Calculated properties

With PET-OMat-S (machine-learned potential), we obtain for β-quartz SiO2 (+4.5% uniaxial strain along [1-100]) a volume of 14.2 Å³/atom. Experiment gives unstrained SiO2 (P6222) a volume of 13.23 Å³/atom (diffraction).